WMo3S2Te6 (space group Imm2) | r2SCAN+rVV10 | calculated maximum gap around the Fermi energy: 0.645 eV | calculated HOMO-LUMO energy gap ΔE_HL: 0.645 eV
Ba2SrCaSe4 (space group P2/m) | r2SCANh | calculated maximum gap around the Fermi energy: 2.894 eV | calculated HOMO-LUMO energy gap ΔE_HL: 2.894 eV
MnWB4 (space group P2_1/m) | r2SCAN (remark: doubtful) | MnB2–WB2 mixing energy (R-3m endmembers as reference): -3.834 meV atom⁻¹
Sr5Ga2Bi (space group I4/mcm) | PBEsol | near-Fermi-level density of states (DOS, window half-width ≈ 0.4 eV): 0.831 states/eV per atom | polycrystalline shear modulus in the Voigt-Reuss-Hill approximation: 14.45 GPa | E_Hill: 36.80 GPa | elastic stiffness constant C11: 43.95 GPa | elastic stiffness constant C12: 17.54 GPa | elastic stiffness constant C13: 23.06 GPa
thortveitite-type indium disilicate | PBEsol | V/N: 12.1 Å³ per atom; vs experiment: volume = 11.89 Å³/atom (300 K, diffraction)
SrMnNiAs2 (space group I-4m2), (100) surface, 4.0 Å film | PBEsol | net magnetization: 0.60 μB/atom
IrNi5Zn6 (space group Cmmm), (010) slab, 18.3 Å slab | HSE12s | near-Fermi-level density of states (DOS, window half-width ≈ 0.2 eV): 0.295 states/eV per atom
AuAg6Zn2 (space group C2/m) | PBEsol (remark: doubtful) | near-Fermi-level density of states (DOS, window half-width ≈ 0.2 eV): 0.242 states/eV per atom
MoNiCu2 (space group P4mm), (110) slab, 9.1 Å slab | r2SCAN | E_vac − E_F: 4.42 eV
AgTlO2 (space group R-3m), (11-20) slab, 5.1 Å slab | r2SCAN+D4 | electron affinity: 4.81 eV
Fe3Co2Ni5 (space group P3m1), Cu_Ni center (site 5 of 5), 20% Cu doping | PBEsol | near-Fermi-level density of states (DOS, window half-width ≈ 0.4 eV): 1.238 states/eV per atom | electron spin polarization in an energy window around E_F: -33.68 % | total magnetic moment per cell: 12.56 Bohr magnetons | maximum local spin moment: 2.334 Bohr magnetons
Ni3Cu2Al (space group P-3m1), (0001) slab, 18.5 Å slab | PET-OMat-S (machine-learned potential) | specific surface energy: 1.91 J/m²